Calculated properties

Pb2La4I3 [P-3m1] by r2SCAN+rVV10 → E_f -1.26 eV per atom
BaAg2SiS4 [I222] by r2SCAN → magnetization M 0.00 Bohr magnetons per atom
MgZnTi2O6 [R3] by r2SCAN → E_f -2.95 eV per atom
Zr4Zn2O [C2/m] by r2SCAN → plasma energy ħω_p (r2SCAN) 3.64 eV, r2SCAN square-wire resistivity ρ (w = 8 nm, T = 300 K) 54.6 μΩ·cm, phonon-limited electrical resistivity at 77 K from the Ziman formula 14.38 μΩ·cm, r2SCAN Drude scattering time τ at 300 K 4.4 fs, temperature coefficient of the phonon-limited resistivity at 300 K in r2SCAN 0.360 % per K, r2SCAN electrical resistivity anisotropy ratio (max/min) 3.25
ZnV4(PO4)6 [P-1] by Boltzmann equation in r2SCAN+U (remark: without scattering by spins) → lattice thermal conductivity anisotropy κ_max/κ_min at 300 K (r2SCAN+U, BTE) 1.40, lattice thermal conductivity along the least conductive direction at 300 K (BTE, r2SCAN+U) 2.19 W/(m·K), r2SCAN+U direction-averaged lattice thermal conductivity κ_L at 300 K 2.67 W/(m·K)
Pr3Ni4Ge4 [Immm] by r2SCAN → ρ_calc 7.61 g/cm³, ΔE vs. competing phases -2 meV per atom, DOS at the Fermi level 0.71 per eV per atom
MgAl2O4 spinel [Fd-3m], temperature: 300, mass of: Mg, mass: 40.1 by Boltzmann equation in the hybrid HSE06, with Mg's mass set to 40.1 → wave-like tunneling fraction of κ_L at 300 K from the HSE06 Boltzmann transport equation with one element's atomic mass altered 3.46 %, four-phonon scattering fraction for heat-carrying phonons at 300 K (BTE, HSE06, one element's mass changed) 2.1 %, phonon mean free path at 50% cumulative lattice thermal conductivity at 300 K (BTE, HSE06, one element's mass changed) 97.6 nm, a-axis lattice thermal conductivity at 300 K (BTE, HSE06, atomic mass of one element modified) 33.33 W/(m·K), b-axis lattice thermal conductivity κ_lat at 300 K with mass substitution on one element (HSE06, phonon BTE) 33.33 W/(m·K), lattice thermal conductivity along the c axis at 300 K (BTE, HSE06) with the atomic mass of one element altered 33.33 W/(m·K)
MgTi5O11 [Cmc21] by HSE06 → computed energy gap 3.99 eV
K3Au3Sb2 [R-3m] by rev-vdW-DF2 → E_f -0.46 eV per atom
FeSbO4 [Cmmm], (010) surface by r2SCAN+U → surface energy 0.63 J/m^2
Ba2Ti5O9 [P4/mmm] by r2SCAN+rVV10 → average volume per atom 12.2 Å3/atom
Sc3TiPd4 [P4/mmm] by r2SCAN → second-largest principal plasma energy ħω_p as a fraction of the largest 1, solar absorptance of a flat surface 38 %, T_vis (daylight, 10 nm thick film) 58 %, plasmonic FOM (−Re ε/Im ε) at 633 nm 0.91, optical reflectivity at a wavelength of 633 nm 60 %, reflectance contrast between polarisations at 633 nm 1 points
NaMgScMoO6 [P21] by r2SCAN → E_f -2.74 eV per atom
Zn4(P2S6)3 [C2/m] by r2SCAN+rVV10 → LTC in the direction of easiest heat flow at 300 K from the phonon Boltzmann equation at the r2SCAN level 2.30 W/(m·K)
half-Heusler ZrNiSn by HSE06 → computed minimum vertical gap between the valence and conduction bands 1.23 eV, ρ_calc 7.88 g/cm³, ΔE vs. competing phases -190 meV per atom; vs expt.: smallest direct gap = 1.0 eV (half-Heusler, single crystal, optical reflectivity with Kramers-Kronig analysis), density = 7.81 g/cm³ (MgAgAs type, X-ray density, X-ray powder diffraction)
Ge5Se6 [C2/m] by r2SCAN → shear elastic modulus 22 GPa, Young modulus 56 GPa